| formula | space group | case | measured | method | remark | result |
|---|---|---|---|---|---|---|
| LiNbO3-type MgSiO3 | - | - | MgSiO3 (Pbca): Debye temperature = 732 K (single crystal, from elastic constants, mean sound speed from measured single-crystal elastic constants); MgSiO3 (Pnma): longitudinal speed of sound = 11.03 km/s (isotropic average of Brillouin elastic constants); MgSiO3 (enstatite, Pbca): Poisson's ratio = 0.22; MgSiO3 (perovskite, Pnma): transverse speed of sound = 6.69 km/s (298 K, isotropic average) | PBEsol | - | elastic constant C33 382.7 GPa; elastic constant C44 141.7 GPa; Poisson's ratio (Hill average) 0.236; longitudinal speed of sound in a polycrystal 10.45 km/s; transverse speed of sound in a polycrystal 6.142 km/s; elastic Debye temperature 996.2 K |
| Mg3Sn | Pm-3m | - | - | LDA | doubtful | density of states within about 0.4 eV of the Fermi level 0.428 states/eV per atom |
| ordered Si2.5Ge1.5C | Cm, No. 8 | B_{Si} (site 2 of 5), 1 in 15 | - | PBE | - | lattice constant a 6.449 Å; lattice constant b 3.533 Å; lattice constant c 15.17 Å; mean distance from the doped site to its 4 nearest neighbours 2.064 Å; change in volume per atom -0.038 % |
| CoCuAl2 | P4/mmm, No. 123 | (110) surface plane, 12.2 Å film | - | PBE | - | surface energy 1.54 J/m² |
| SnGe3O8 | C2/m | - | - | mBJ | - | hole mass (harmonic mean over directions) 1.614 m_e |
| Mg2Zn3S3Se2 | R3m, No. 160 | - | - | PBEsol | - | elastic constant C13 40.41 GPa; elastic constant C33 117.8 GPa; elastic constant C44 16.18 GPa |
| PbSnTe2 | P4/mmm, No. 123 | (110) surface plane, 9.6 Å film | - | r²SCAN | - | electron affinity 3.75 eV |
| Ag2CeAs2 | P-3m1, No. 164 | (11-20) surface plane, 4.4 Å film | - | PBE | - | ionization potential 4.15 eV |
| AlB2N3 | I-4m2, No. 119 | Cd_{Al}, 1 in 5 | - | PBEsol | - | lattice constant a 2.707 Å; lattice constant c 12.26 Å; mean distance from the doped site to its 4 nearest neighbours 2.044 Å; change in volume per atom 2.852 % |
| 3R-MoSSe | R3m, No. 160 | nanosheet, 1 layer | MoSSe (P3m1): optical gap = 1.78 eV (film, 1 layer, 0 K, photoluminescence of the neutral exciton) | r²SCAN | - | theoretical band gap 1.76 eV |
| fluorite CaF2 | - | O_{F}, 1 in 16 | - | PBEsol | - | lattice constant a 5.429 Å; mean distance from the doped site to its 4 nearest neighbours 2.363 Å; change in volume per atom 0.508 % |
| SrZn2AsSb | P3m1, No. 156 | (11-20) surface plane, 6.5 Å film | - | PBE | - | electron affinity 3.18 eV |
| nevskite (BiSe) | P-3m1 | - | a = 5.99 Å (298 K) | r2SCAN+D3(BJ) | - | lattice constant a 4.210 Å; lattice constant c 23.42 Å |
| TaNbO5 | P2/m | As substituting for O (site 5 of 6), 5% As | - | r²SCAN | doubtful | net spin moment of the cell 1.004 μB |
| hexagonal-diamond Ge | - | (10-11) surface plane, 10.9 Å film, hydrogen-capped | - | PBE | - | distance between the film's outermost nuclei other than H 10.66 Å; shortest distance between two atoms other than H 2.467 Å |
| hexagonal diamond Sn | P63/mmc | (0001) surface, 3.9 Å film, hydrogen-capped | - | PBE | - | ionization potential 4.96 eV |
| molybdomenite (PbSeO3) | - | nanosheet, 1 layer | - | rev-vdW-DF2 | - | ionization potential 6.15 eV |
| CoNi | P4/mmm | (110) surface, 3.5 Å film | - | PBEsol | - | mean distance to the nearest neighbour 2.346 Å; distance between the film's outermost nuclei 1.649 Å; shortest distance between two atoms 2.322 Å |
| Cd3SSe2 | Cm, No. 8 | Br_{Se} (site 2 of 4), 12.5% Br | - | LDA | - | theoretical widest gap near the Fermi level 0.460 eV; theoretical gap between filled and empty levels 0.000 eV |
| HfZr2S6 | - | Va_{S}[0] (next to 1 Hf and 2 Zr) in a sheet, 27-atom cell | - | HSE06 | - | ionization potential 5.02 eV |
| SnGeBi4Te8 | Cm, No. 8 | nanosheet, 1 layer | - | vdW-DF2 | doubtful | electron affinity 5.00 eV |
| KTlBr2 | P-3m1 | (11-20) surface, 9.0 Å film | - | HSE06@PBE | - | theoretical smallest direct gap 4.056 eV |
| ordered SrSe0.75S0.25 | Pm-3m, No. 221 | Va_{S}[0], 32-atom cell, from the pure elements | - | PBE | - | formation energy 4.64 eV |
| In2AlAsSb2 | Cm | Ge substituting for Al, 1 in 5 | - | LDA | - | lattice constant a 7.569 Å; lattice constant b 13.14 Å; lattice constant c 4.429 Å; mean distance from the doped site to its 4 nearest neighbours 2.639 Å; change in volume per atom 0.618 % |